Computed values

When indium antimonide in Cmcm is calculated with HSE12s (remark: without LO-TO splitting), the maximum zone-center phonon frequency (no LO-TO splitting) is 161 cm^-1. When InSb (zinc blende, F-43m) is measured, the highest zone-centre phonon is 180 cm⁻¹ (Raman spectroscopy).
When Fr2AsOCl4F in I4mm (under uniaxial strain of -2.4% in the [001] direction) is calculated with r2SCAN (remark: without LO-TO splitting), the maximum zone-center phonon frequency (no LO-TO splitting) is 858 cm^-1.
We ran PET-OMat-S (machine-learned potential) on Pd2CuGa in P4/mmm (remark: without LO-TO splitting) and found that its maximum zone-center phonon frequency (no LO-TO splitting) is 215 cm^-1.
We ran r2SCAN on Ga3NAs2 in P3m1 (remark: without LO-TO splitting) and found that its maximum zone-center phonon frequency (no LO-TO splitting) is 621 cm^-1.
We ran HSEsol on Li4RaSb2 in R-3m (ε_biax = +1% in the (0001) plane, all other strains zero) (remark: without LO-TO splitting) and found that its maximum zone-center phonon frequency (no LO-TO splitting) is 355 cm^-1.
We ran r2SCAN+D3(BJ) on Zr4Ta4Se3S in I4mm (lattice parameters set to Ti4Ta4Se3S values) (remark: without LO-TO splitting) and found that its maximum zone-center phonon frequency (no LO-TO splitting) is 407 cm^-1.
When ScZrRuFe in F-43m (ε_biax = -2.25% in the (001) plane, all other strains zero) is calculated with PBEsol (remark: without LO-TO splitting), the maximum zone-center phonon frequency (no LO-TO splitting) is 284 cm^-1.
We ran PBEsol on CuSnF6 in P-1 (under uniaxial strain of -4.5% in the [010] direction) (remark: without LO-TO splitting) and found that its maximum zone-center phonon frequency (no LO-TO splitting) is 580 cm^-1.
When LuAuSi in P63/mmc is calculated with PBEsol (remark: without LO-TO splitting), the maximum zone-center phonon frequency (no LO-TO splitting) is 342 cm^-1.
When PbHg2MgTe4 in I-4 (lattice parameters set to CdHg2MgTe4 values) is calculated with HSE06 (remark: without LO-TO splitting), the maximum zone-center phonon frequency (no LO-TO splitting) is 266 cm^-1.
We ran r2SCAN on CaLaAuCu in Amm2 (lattice parameters set to CaLaPdCu values) (remark: without LO-TO splitting) and found that its maximum zone-center phonon frequency (no LO-TO splitting) is 187 cm^-1.
When SnHg4Se2Te3 in R3m is calculated with PET-OMAD-S (machine-learned potential) (remark: without LO-TO splitting), the maximum zone-center phonon frequency (no LO-TO splitting) is 139 cm^-1.
We ran PET-OMAD-S (machine-learned potential) on In5N2PAs2 in R3m (remark: without LO-TO splitting) and found that its maximum zone-center phonon frequency (no LO-TO splitting) is 512 cm^-1.
When dreyerite (bismuth vanadate) is calculated with PBEsol (remark: without LO-TO splitting), the maximum zone-center phonon frequency (no LO-TO splitting) is 862 cm^-1. In the lab, BiVO4 (I41/amd) shows a highest zone-centre phonon of 858 cm⁻¹ (Raman).
We ran r2SCAN+D3(BJ) on PN2F5 in Immm (remark: without LO-TO splitting) and found that its maximum zone-center phonon frequency (no LO-TO splitting) is 2419 cm^-1.
When SnSi4 in I-4m2 (lattice parameters set to GeSi4 values) is calculated with HSE06 (remark: without LO-TO splitting), the maximum zone-center phonon frequency (no LO-TO splitting) is 543 cm^-1.
When NbMoN2 in Pnnm is calculated with PET-MAD-S 1.6 (machine-learned potential) (remark: without LO-TO splitting), the maximum zone-center phonon frequency (no LO-TO splitting) is 580 cm^-1.
When TaAl in P-6m2 is calculated with PBEsol (remark: without LO-TO splitting), the maximum zone-center phonon frequency (no LO-TO splitting) is 336 cm^-1.
When Te3SeO8 in C2 is calculated with r2SCAN (remark: without LO-TO splitting), the maximum zone-center phonon frequency (no LO-TO splitting) is 816 cm^-1.
When MgCaTe2 in P4/mmm is calculated with HISS (remark: without LO-TO splitting), the maximum zone-center phonon frequency (no LO-TO splitting) is 202 cm^-1.
When SrPt2Hg3 in P6/mmm (lattice parameters set to SrPt2Zn3 values) is calculated with r2SCAN (remark: without LO-TO splitting), the maximum zone-center phonon frequency (no LO-TO splitting) is 271 cm^-1.
When CaAuF5 in P-1 (ε_biax = +1% in the (001) plane, all other strains zero) is calculated with PBEsol (remark: without LO-TO splitting), the maximum zone-center phonon frequency (no LO-TO splitting) is 598 cm^-1.
We ran PBEsol on CsK3Au2Bi2 in Pm (remark: without LO-TO splitting) and found that its maximum zone-center phonon frequency (no LO-TO splitting) is 153 cm^-1.
When Ga2Al3As5 in Cm (under uniaxial strain of -1.6% in the [100] direction) is calculated with SevenNet-0 (machine-learned potential) (remark: without LO-TO splitting), the maximum zone-center phonon frequency (no LO-TO splitting) is 322 cm^-1.